Simulation summary

According to r2SCAN+rVV10, Cs₂(HF₂)I in P4/mbm has a volume of 27.1 Å^3/atom.

At the the study of doping limits (r2SCAN, against HSE06's band edges) level, SnTa₂O₆ in C2/c shows an E_F − E_V at the p-type doping limit of 0.73 eV and an n-type doping limit below the conduction band minimum of 0.85 eV.

At the HSE level, AuTe2I in P21/c shows a calculated E_g^dir of 1.64 eV.

According to r2SCAN+rVV10, MnBrCl in C2/m has a maximum local magnetic moment of 4.44 Bohr magnetons, a volume magnetization μ_0M of 0.00 T and an energetic preference for ferromagnetism over the lowest-lying alternative ordering of -5 meV per magnetic atom.

According to r²SCAN, ScGa2 in P6/mmm has a mass density of 5.83 g/cc, a cohesion energy of 3.84 eV atom⁻¹ and a N(E_F) of 0.361 per eV per atom.

At the VASP (PBE) level, the InP/SiGe heterostructure with a cation-first interface and −1% strain in SiGe (remark: positive if it keeps its carrier in the second material) shows a VB offset of 0.568 eV and a ΔE_c of -0.275 eV.

According to DD-r2SCANH with spin-orbit coupling, BaLa₂O₂F₄ in P4/nmm has an energy by which the lowest direct gap exceeds the band gap with the DD-r2SCANH functional of 0.22 eV.

According to optB86b-vdW, ZrTeSe in P3m1 has a net magnetization of 0.00 μ_B/atom.

According to VASP (mBJ), 1.15 µm of AlGaAsP, doped to 1e15 cm⁻³ (remark: an upper limit) has a tunneling current density at breakdown (log10) of -20 A/cm².

At the DFT code (PBEsol) level, Si: the Si(001) surface with 2 C and 1 O added, structure 62cd98 shows a total energy change from the initial state of -1.26 eV.

According to r²SCAN, Sr₂ScSn₂ in Cmmm has a formation enthalpy of -0.72 eV atom⁻¹.

According to r²SCAN, LaTcSi(001) in P4/nmm has a specific surface energy of 0.41 J/m².

When KBr (Fm-3m) is measured, the formation enthalpy is -393.9 kJ/mol (compiled standard enthalpy). At the r2SCAN+rVV10 level, NaCl-type potassium bromide shows a formation enthalpy of -1.98 eV atom⁻¹.

According to r²SCAN, Hf₂CuAl₅ in P4/mmm has a mass density of 7.11 g/cc, a decomposition energy ΔE_d (compound minus competing phases) of 28 meV per atom, a cohesion energy of 4.77 eV atom⁻¹ and a N(E_F) of 0.28 per eV per atom.

According to r²SCAN, La2B12H in I4/mmm (no spin) has a formation enthalpy of -0.49 eV atom⁻¹.

At the VASP (PBE) level, Rh on Rh(100), at 630 K and 0.5 ML/s shows a terrace migration barrier of 0.800 eV, an energy barrier for descending a step of 1.03 eV, a base-10 logarithm of the areal density of islands in cm⁻² of 12.24, a fraction of the seed layer still exposed at 1 ML of 28.0 % and an atoms entering the seed layer via the exchange mechanism of 0.0 %.

According to RPBE, NiRh₂Sb₃Te₃(110) in Pmn2₁ has a DFT-RPBE adsorption energy E_ads of C of 4.30 eV, an E_ads of CH₃ (RPBE) of 0.76 eV and an E_ads(C) − E_ads(CH₃) (RPBE) of 3.54 eV.

According to r2SCAN+U, Ba₂MnFeO₆ in Fm3̄m has a net magnetization of 0.79 μ_B/atom.

At the VASP (PBEsol with hybrid band edges) level, CuBr grown in a hydrogen ambient (10^−3 bar, 212 °C, anion share 1) with Li at a doping level of 10^19.4 cm⁻³ and given a post-growth anneal at 200 °C (remark: hydrogen from H2 or its compound with the anion, whichever gives it the lower chemical potential; a lower limit) shows a log₁₀ of the solubility C_sol in cm⁻³ of 21.50.

At the r²SCAN level, HfCoSn in P6̄2m shows a formation enthalpy of -0.38 eV atom⁻¹.

At the r²SCAN level, Os₃IrB₄ in P6̄m2 shows a decomposition energy ΔE_d (compound minus competing phases) of 18 meV per atom and a N(E_F) of 0.24 per eV per atom.

Measurements on LaVO4 (P21/c) find a volume of 13.90 Å³/atom (293 K, diffraction). According to r²SCAN, m-lanthanum vanadate has a volume of 13.9 Å^3/atom.

At the r²SCAN level, BaPdZn in P6₃/mmc shows a formation enthalpy of -0.55 eV atom⁻¹.

At the VASP (PBEsol) level, strained Si (ε = +0.6%) doped to N_Ga = 1 × 10¹³ cm⁻³ (remark: the next with an even envelope) shows an energy splitting to the next level of 30.0 meV.

At the DFT code (PBE, five facets) level, the NbMo (B₂) structure at a richness in molybdenum of 0.28 shows a surface energy (mean) of 2.33 J/m², a scatter in the work function φ of 337 meV and a mean surface stress ⟨f⟩ of 1.75 N/m.

At the r2SCAN+rVV10 level, NaCa3N in P63/mmc shows a formation enthalpy of -0.51 eV atom⁻¹.

According to r2SCAN+rVV10, Li₅TcO₆ in C2/m has a mass density of 3.80 g/cc, a decomposition energy ΔE_d (compound minus competing phases) of -86 meV per atom and a cohesion energy of 4.67 eV atom⁻¹.

At the VASP (PBEsol with hybrid band edges) level, ZnTe, doped with 10^17.5 cm⁻³ As, grown at 920 °C with anion share 0.38 (remark: in holes, at the solubility limit) shows a log10 doping limit (cm⁻³) of 19.26.

According to r²SCAN, LiSAF (LiSAF) has a net magnetization of 0.00 μ_B/atom.

At the r²SCAN level, Nb₂VSiN in Cmcm shows a volume of 13.3 Å^3/atom.

According to r2SCAN+rVV10, ZnInAlSe₄ in R3m has a formation enthalpy of -0.77 eV atom⁻¹.

According to GGA-PBE, Ba₃La₃Rh₁₁(0001) in P3m1 has a specific surface energy of 0.23 J/m².